Simulation summary

In the lab, MoTe2 (P63/mmc) shows an electron affinity of 4.14 eV (film, 5.6 nm, UPS valence edge combined with the Tauc gap). Calculations on a freestanding sheet of MoTe2 (#186) (1L) with HISS yield an E_vac − E_CBM of 3.78 eV.

With HSE06 hybrid DFT, we obtain for the (100) surface of Ag3AsS4 (#31) (7.7 Å thick film) an E_vac − E_CBM of 3.82 eV.

With r2SCAN+D3(BJ), we obtain for a freestanding sheet of Sn3TeSe8 (#166) (1L) an E_vac − E_CBM of 5.17 eV.

With OFR2, we obtain for a freestanding sheet of BiGaSnTe (#160) (2-layer stack) (remark: doubtful) an E_vac − E_CBM of 3.86 eV.

Calculations on a freestanding sheet of HfTiSnS6 (#8) (3-layer stack) with rVV10 (remark: doubtful) yield an E_vac − E_CBM of 6.02 eV.

With r2SCAN meta-GGA, we obtain for the (001) surface of KGaH2 (#63) (18.0 Å thick film) an E_vac − E_CBM of 2.69 eV.

Calculations on a freestanding sheet of W3Mo2S7Se3 (#8) (2-layer stack) with rVV10 (remark: doubtful) yield an E_vac − E_CBM of 3.92 eV.

Calculations on a freestanding sheet of W2S2SeTe (#8) (2-layer stack) with rev-vdW-DF2 (remark: doubtful) yield an E_vac − E_CBM of 5.22 eV.